## MnPb2 [I4/mcm], at the lattice parameters of MnSn2
PBEsol+DMFT results
maximum long-time d-shell magnetic moment in the paramagnetic phase: 3.203 Bohr magnetons
instantaneous d-shell moment (maximum over sites): 3.417 Bohr magnetons

## Ac4N2O3 [C2/m]
DFT-PBEsol results
Debye temperature from elastic wave velocities: 227.2 K

## Cd7Sn [Fm-3m]
HSE12 results
theoretical band gap: 0.0 eV

## SnTi2Zn [I-4m2]
optPBE-vdW results
theoretical band gap: 0.0 eV

## A15 PtV3, +2.4% (001) biaxial strain, out-of-plane dimension fixed
CHGNet 0.3.0 (machine-learned potential) results
strain energy: 20.74 meV per atom
average in-plane normal stress (+ tensile, − compressive): 8.985 GPa

## AlLaSSe [Pm]
HISS results
bulk modulus B: 67 GPa

## BaLiP [P63/mmc]
DFT-HSE06 results
ρ_calc: 3.820 g/cm^3
mean nearest-neighbor separation: 2.861 Å
average distance from Li to its 3 nearest neighbors: 2.598 Å

## AsGaIn3P3 [Cm]
DFT-r2SCAN results
average volume per atom: 25 Å³/atom

## ScSbV2O8 [P2]
LAK results
theoretical lowest direct bandgap: 2.778 eV

## Ag2GeSiSr2 [P4mm]
DFT-PBEsol results
C33: 63.49 GPa
C44: 28.31 GPa
ω_p ∥ c: 1.978 eV
Poisson's ratio ν_H in the Hill approximation: 0.275
longitudinal wave velocity of the polycrystalline aggregate: 3.861 km/s
v_t (polycrystal): 2.151 km/s

## wurtzite BeSe
PBEsol on HSE06 bands + spin-orbit coupling results
remark: doubtful
mean mobility of electrons over crystal directions at 300 K: 242.0 cm² V⁻¹ s⁻¹
μ_e in the basal plane at 300 K: 200.3 cm² V⁻¹ s⁻¹
electron mobility μ_e in the c direction at 300 K: 325.4 cm² V⁻¹ s⁻¹
electron mobility (strain-plane average, 300 K): 262.8 cm² V⁻¹ s⁻¹
μ_n (300 K, normal to strain plane): 200.3 cm² V⁻¹ s⁻¹
basal-plane hole mobility at 300 K: 389.9 cm² V⁻¹ s⁻¹

## hexagonal diamond Si
AFQMC results
cohesive energy (E_coh): 4.758 eV/atom
measured: Si (Fd-3m): cohesive energy 4.68 eV per atom (with the zero-point energy taken out)

## Ag4P2Sr [R-3m]
PET-OMat-S (machine-learned potential) results
bulk modulus B: 66 GPa

## As5BGa4 [R3m]
r2SCAN+D4 results
ΔH_f: -0.3 eV/atom

## CuI2Rb3 [Immm], biaxial ε_∥ = +0.5%, (001) plane
MACE-MPA-0 (machine-learned potential) results
remark: without LO-TO splitting
highest optical phonon frequency at Γ: 78 cm-1

## Lu2Ni2GeSi [P-6m2], on the lattice of La2Ni2GeSi
SG4 results
N(E) within ~0.2 eV of E_F: 0.840 states/eV per atom

## Ca4Cs2KRbSb4 [I4mm], -0.5% [100] uniaxial strain
r2SCANh results
theoretical band gap: 2.4 eV

## Hf3W2 [R-3m]
DFT-HSE06 results
remark: without LO-TO splitting
highest optical phonon frequency at Γ: 204 cm-1

## Rb2TeO3 [P321], +1.5% biaxial strain in the (0001) plane, other dimensions held
HISS results
wavenumber of the lowest-lying optical phonon at the Brillouin zone centre (negative if imaginary): 52.70 cm-1

## CuInPt2 [I4/mmm]
DFT-r2SCAN results
ΔH_f: -0.4 eV/atom

## HfMoSe3Te [P3m1]
TM results
remark: doubtful: it includes the strain energy of another functional's geometry
ΔH_f: -0.8 eV/atom

## Fe2MnSn [Fm-3m]
PBEsol+SOC results
remark: not the ground state
magnetic moment: 0.8 Bohr magnetons per atom
measured: Fe2MnSn (P63/mmc): saturation moment per atom 1.468 μB (polycrystal, 10 K)

## GaLaNi4 [Cmmm]
HSE12s+SOC results
theoretical band gap: 0.0 eV

## CoGa2Se4 [I-42m], +0.75% biaxial strain in the (001) plane
HISS results
magnetic moment: 0.0 Bohr magnetons per atom

## Al2Li2Se3Te [C2]
DFT-PBEsol results
directionally averaged hole effective mass (harmonic mean): 0.526 m_0
Hill shear modulus: 15.80 GPa
Hill-averaged Young's modulus: 41.41 GPa
Poisson's ratio ν_H in the Hill approximation: 0.310
longitudinal wave velocity of the polycrystalline aggregate: 3.951 km/s

## Ga5Zr3 [Pmmm], at the lattice parameters of Ti3Ga5
HSE12 results
theoretical band gap: 0.0 eV

## Fe2Y3Zn [P4/mmm]
DFT-PBEsol results
N(E) within ~0.2 eV of E_F: 1.476 states/eV per atom
degree of spin polarisation around E_F: -59.60 %
largest atomic spin magnetic moment: 1.780 Bohr magnetons

## CaIrLa2 [R3m], at a pressure of 4 GPa
DFT-r2SCAN results
theoretical band gap: 0.0 eV

## AuCuGe2Lu2 [P3m1]
PET-OMAD-S (machine-learned potential) results
ΔH_f: -0.7 eV/atom

## Al3AsBi3Ga [P3m1], at the lattice parameters of GaAl3AsSb3
r2SCAN+SOC results
N(E) within ~0.2 eV of E_F: 0.054 states/eV per atom

## CrB-type GeY
DFT-PBEsol results
ΔH_f: -1.0 eV/atom

## Au4Cu [I4/mmm]
BEEF-vdW results
average volume per atom: 17 Å³/atom